Calculated properties

SrCaBiI (R3m) / DFT (PBEsol) / volume per atom 36.9 Å3/atom
AuB4 (R-3m) / r2SCAN meta-GGA / ρ × λ parallel to the c axis 11.60 10⁻¹⁶ Ω m²
wurtzite-stannite Cu2HgSiS4 / vdW-DF3-opt2 (remark: doubtful: it includes the strain energy of another functional's geometry) / formation energy from the elements -0.48 eV atom⁻¹
α-quartz SiO2 (P3221), +1% uniaxial strain along [0001] / HSE06 hybrid DFT / calculated band gap Eg 7.79 eV; vs experimental value: unstrained SiO2 (quartz, P3121): band gap 9.0 eV (approximate)
LiLa2FeO6 (R-3, rhombohedral) / optPBE-vdW (remark: not the ground state) / total magnetic moment per atom 0.30 μ_B/atom
Ti3S2Se4 (P-3m1, trigonal), same cell size and shape as Ge3S2Se4 / rVV10 (remark: without LO-TO splitting) / maximum zone-center phonon frequency (no LO-TO splitting) 318 cm⁻¹
LiZrPtGa (F-43m, cubic) / DFT (PBEsol) / ε(0) 25.0
Y2Co2Ga (Immm, orthorhombic) / WC / density of states within about 0.4 eV of the Fermi energy 0.911 states/eV per atom
LiHF (C2/m, monoclinic) / DSH / calculated lowest direct bandgap 13.77 eV
NbTa4Mo (P3m1, trigonal) / HISS / calculated band gap Eg 0.00 eV
CaNb2Pt2 (I4/mmm, tetragonal) / DFT (PBEsol) (remark: without LO-TO splitting) / maximum zone-center phonon frequency (no LO-TO splitting) 210 cm⁻¹
Hf3CN2 (P-3m1, trigonal) / r2SCAN meta-GGA / ρ × λ parallel to the c axis 9.393 10⁻¹⁶ Ω m²
Na2TlInCl4 (P2/m, monoclinic) / DFT (PBEsol) / lowest q = 0 optical phonon frequency ν_opt (minus sign if imaginary) 30.06 cm⁻¹ / one-third of the trace of the high-frequency dielectric tensor 3.732 / static refractive index n(0) averaged over directions 1.932
Ca3V2O8 (tricalcium divanadate) (C2/m, monoclinic) / r2SCAN+D3(BJ) / volume per atom 12.7 Å3/atom
chalcopyrite silver gallium ditelluride, +2.4% shear deformation between [100] and [001] / HSE06 hybrid DFT / calculated lowest direct bandgap 1.169 eV / strain-induced change in total energy 1.382 meV/atom / shear stress σs 0.597 GPa; vs experimental value: unstrained AgGaTe2 (chalcopyrite, I-42d): band gap 1.32 eV (direct)
MoNi (Pmma, orthorhombic), same cell size and shape as MoIr / MACE-MPA-0 (machine-learned potential) (remark: without LO-TO splitting) / maximum zone-center phonon frequency (no LO-TO splitting) 150 cm⁻¹
HfNb2Ti3N6 (P312, trigonal) / DFT (PBEsol) / second-order elastic constant C33 624.2 GPa / second-order elastic constant C44 169.9 GPa / Poisson's ratio νH in the Hill approximation 0.245 / longitudinal wave velocity of the polycrystalline aggregate 8.148 km/s / transverse acoustic velocity vT in polycrystalline form 4.735 km/s / Debye temperature derived from elastic moduli 717.0 K
CoCuAl2 (P4/mmm, tetragonal), same cell size and shape as TiCuAl2 / WC / total magnetic moment per atom 0.12 μ_B/atom
YCu2Al3 (P6/mmm, hexagonal) / DFT (PBEsol) / density of states within about 0.2 eV of the Fermi energy 0.262 states/eV per atom / Hill shear modulus 74.34 GPa / isotropic Young's modulus in the Voigt–Reuss–Hill (VRH) scheme 181.2 GPa / second-order elastic constant C11 190.4 GPa / second-order elastic constant C12 55.66 GPa / second-order elastic constant C13 64.57 GPa
CuAsS (P-3m1, trigonal), same cell size and shape as CuAsSe / HSE06 hybrid DFT (remark: without LO-TO splitting) / maximum zone-center phonon frequency (no LO-TO splitting) 432 cm⁻¹
K2HfF4Cl2 (C2/m, monoclinic) / r2SCAN meta-GGA / volume per atom 20.4 Å3/atom
CaSrICl3 (R3m, rhombohedral) / DFT (PBEsol) / Debye temperature derived from elastic moduli 166.3 K
Sn3PtS4Se4 (P3m1, trigonal) / r2SCAN+D3(BJ) (remark: without LO-TO splitting) / maximum zone-center phonon frequency (no LO-TO splitting) 317 cm⁻¹
ScAg4Al (F-43m, cubic), same cell size and shape as ScCu4Al / OFR2 / density of states within about 0.2 eV of the Fermi energy 0.223 states/eV per atom
CoPS (cobalt phosphosulphide) (Pmn21, orthorhombic) / PET-OMat-S (machine-learned potential) / Hill shear modulus 104.2 GPa / isotropic Young's modulus in the Voigt–Reuss–Hill (VRH) scheme 252.2 GPa / Poisson's ratio νH in the Hill approximation 0.210 / longitudinal wave velocity of the polycrystalline aggregate 7.558 km/s / transverse acoustic velocity vT in polycrystalline form 4.581 km/s / Debye temperature derived from elastic moduli 631.6 K
ScInAl2N4 (Cm, monoclinic) / LAK / harmonic average of the effective mass of holes over crystal directions 0.673 m₀
SrGe2Br6 (C2/m, monoclinic) / rev-vdW-DF2 (remark: doubtful: it includes the strain energy of another functional's geometry) / formation energy from the elements -1.33 eV atom⁻¹
SrPdGe3 (I4mm, tetragonal), at a pressure of 5 GPa / r2SCAN meta-GGA / cell length a 4.402 Å / unit-cell edge length c 10.09 Å / density 6.995 g/cc / average nearest-neighbour interatomic distance 2.626 Å / mean bond length between the Pd site and its 5 nearest neighbours 2.472 Å; vs experimental value: SrPdGe3 (BaNiSn3 type, I4mm) at ambient pressure: a = 4.468, c = 10.286 Å (powder, X-ray Rietveld refinement)
PdAgZn2 (Fm-3m, cubic) / DFT (PBEsol) / volume per atom 14.4 Å3/atom
full-Heusler ScCo2Sn, at a pressure of 15 GPa / DFT-LDA / density of states within about 0.2 eV of the Fermi energy 0.556 states/eV per atom / mean carrier speed at the Fermi energy 3.171 10⁵ m/s / spin polarization near EF 29.83 % / largest local spin magnetic moment μ_spin 0.524 μ_B; vs experimental value: ScCo2Sn (Fm-3m) at ambient pressure: ordered moment 0.55 μB (for Co, magnetization at 5 K)
Ta5V (Cmmm) / WC / calculated band gap Eg 0.00 eV
Sr4Pd3PtAs4 (C2, monoclinic) / MACE-MPA-0 (machine-learned potential) / volume per atom 24.0 Å3/atom